First-principles data

Within SevenNet-l3i5 (machine-learned potential), orthorhombic ScMnGe [Pnma] (remark: not the ground state; without LO-TO splitting) is found to have a highest zone-center phonon of 229 cm⁻¹. Within HSEsol, FeCo2Ni9 [P4/mmm] is found to have a magnetic moment of 1.20 μB per atom. Within PET-OMAD-S+D3(BJ) (machine-learned potential), trigonal InSb$_{5}$Te$_{9}$ [P3m1] is found to have a bulk modulus of 48 GPa. Within PET-MAD-S 1.6 (machine-learned potential), triclinic Ag$_{6}$BiSbTe$_{4}$Se$_{4}$ [P1] is found to have a bulk modulus of 31 GPa. Within r²SCAN, HfTiN2 [Pmmn] is found to have a volume of 10.6 Å³ per atom. keatite (SiO2) [P43212] (-4.5% uniaxial strain along [110]) was studied in PBEsol, where its volume equals 14.4 Å³ per atom. In the lab, unstrained SiO2 (P41212) shows a volume of 13.34 Å³/atom (diffraction). C14H4S12 [P-1] (-1.2% biaxial strain in the (010) plane) was studied in N12-SX, where its theoretical band gap equals 2.01 eV. Within SevenNet-l3i5 (machine-learned potential), V [Pm-3n] is found to have an elastic constant C11 of -1533 GPa, an elastic constant C12 of 1075 GPa and an elastic constant C44 of 51.64 GPa. Within BEEF-vdW, hexagonal FeGa$_{2}$Al$_{6}$ [P$\bar{6}$2m] (moments aligned ↑↑↓) is found to have a volume of 15.8 Å³ per atom. Within vdW-DF2, tetragonal Bi$_{2}$VAlO$_{6}$ [P4/mmm] (remark: doubtful: it includes the strain energy of another functional's geometry) is found to have a formation energy of -2.00 eV per atom. Within PET-OMat-S (machine-learned potential), tetragonal TiCo$_{4}$Ge$_{6}$ [I$\bar{4}$2m] is found to have a lowest optical phonon at the zone centre (negative if imaginary) of 59.58 cm⁻¹. cubic Li$_{6}$PO$_{5}$I [F$\bar{4}$3m] was studied in BEEF-vdW, where its volume equals 11.7 Å³ per atom. monoclinic Si$_{8}$Ge$_{3}$C$_{3}$Sn$_{2}$ [Pm] was studied in HSE06, where its theoretical band gap equals 0.00 eV. La2Te2HF [P-6m2] was studied in PBEsol, where its electron effective mass equals 0.30 electron masses. Within r²SCAN, monoclinic Y$_{4}$N$_{2}$STe$_{2}$ [C2/m] (+1.6% axial strain along [001] at fixed cross-section) is found to have a theoretical band gap of 1.18 eV. HgPbMn2Te4 [C2/m] was studied in r²SCAN, where its volume equals 28.0 Å³ per atom. Within HSE06, β-SnS [Cmcm] (+3% biaxial strain in the (001) plane, other dimensions held) is found to have a mean distance to the nearest neighbour of 2.549 Å, a shortest distance from Sn to its first shell of neighbours of 2.549 Å and a longest distance from Sn to its first shell of neighbours of 2.944 Å. Within r²SCAN, monoclinic Ag$_{2}$CuIn$_{2}$ [C2/m] is found to have a volume of 18.8 Å³ per atom. Within PBEsol, PdAg2CuIn2 [P3m1] is found to have a volume of 16.8 Å³ per atom. orthorhombic CePdIn$_{2}$ [Cmcm] was studied in PBEsol, where its formation energy equals -0.59 eV per atom. Within vdW-DF-C09, La2C2As4ClF [Pm] (remark: doubtful: it includes the strain energy of another functional's geometry) is found to have a formation energy of -0.61 eV per atom. tetragonal URuGa$_{5}$ [P4/mmm] was studied in HSE06, where its largest spin moment on one atom equals 2.418 μB. tetragonal Mg$_{4}$Au$_{3}$Sb [I4/mmm] was studied in PET-MAD-S 1.6 (machine-learned potential) (remark: doubtful: it relaxed to a cell whose proportions differ from the given one's by over 8%), where its volume equals 19.0 Å³ per atom. orthorhombic Nb$_{3}$W$_{6}$Ta$_{2}$Mo [Immm] (pressurized to 1.5 GPa) was studied in r2SCAN+SOC, where its density of states within about 0.4 eV of the Fermi level equals 0.564 states/eV per atom. Within optB88-vdW, orthorhombic Pd$_{6}$AuCu$_{2}$Sn$_{3}$ [Pmmm] ((010)-plane biaxial strain: -2.25%, cell clamped out of plane) is found to have a density of states within about 0.4 eV of the Fermi level of 0.435 states/eV per atom. orthorhombic Sc$_{2}$Sn$_{3}$ [Immm] was studied in r²SCAN, where its volume equals 24.5 Å³ per atom. orthorhombic ordered YSe$_{0.25}$S$_{0.75}$ [Cmmm] was studied in optPBE-vdW, where its density of states within about 0.2 eV of the Fermi level equals 0.402 states/eV per atom. tetragonal CaTiPb$_{2}$O$_{6}$ [P4mm] (+1.5% (001) biaxial strain) was studied in PBEsol, where its volume equals 13.8 Å³ per atom. Sr2Ti2Bi2OF2 [I4/mmm] was studied in r²SCAN, where its density of states within about 0.2 eV of the Fermi level equals 0.398 states/eV per atom. tetragonal ScPtCu$_{2}$ [P4/mmm] was studied in AM05 (remark: doubtful: it includes the strain energy of another functional's geometry), where its formation energy equals -0.47 eV per atom. monoclinic LiAgSiSSe$_{2}$ [P2$_{1}$] was studied in r²SCAN, where its onset of strong absorption (10 per μm) equals 2.858 eV, its reflectance at 589 nm equals 21.20 %, its refractive index at 589 nm equals 2.707, its extinction coefficient at 589 nm equals 0.000, its refractive index at 193 nm equals 2.231 and its extinction coefficient at 193 nm equals 1.343. Within PBEsol+DMFT, TiTaFeCo [F-43m] (-2% biaxial strain in the (001) plane) is found to have a largest lasting moment of a d shell in the paramagnet of 0.545 μB, a largest instantaneous moment of a d shell of 1.724 μB and a mass enhancement of the quasiparticles of 1.665.